BaSrPt2Ge6 in Amm2 by OFR2 => volume 20.7 A^3/atom
rock salt gallium arsenide by PET-OMAD-S (machine-learned potential) => volume 18.7 A^3/atom [measured: GaAs (F-43m): volume = 22.59 Å³/atom (diffraction)]
SnGeO4 in I-4m2, #119, (001)-plane biaxial strain: -2.4% by SG4 => volume 11.9 A^3/atom
rutile-type iridium oxide by PBEsol => volume 10.5 A^3/atom [measured: volume = 10.68 Å³/atom (diffraction)]
Li2CdGeSe2Te2 in Fmm2, #42 by PBEsol (remark: doubtful: two programs disagree under PBEsol) => volume 26.9 A^3/atom
Tl2GeS in I-42d by LDA => volume 29.0 A^3/atom
TiNbS in P4/nmm by rVV10 => volume 17.3 A^3/atom
Ir5Ni in P4/mmm, #123 by BEEF-vdW => volume 14.1 A^3/atom
Sn2Pb9Si in P3m1, #156 by HSE06 => volume 38.6 A^3/atom
Ga2GeSe in I-42d, at 4 GPa by r²SCAN => volume 22.4 A^3/atom
Mn2RhB2 in Cmmm, #65 by r2SCAN+rVV10 => volume 9.9 A^3/atom
full-Heusler NbFe2Al in Fm-3m, +2% biaxial strain in the (110) plane by HSE06 => volume 12.9 A^3/atom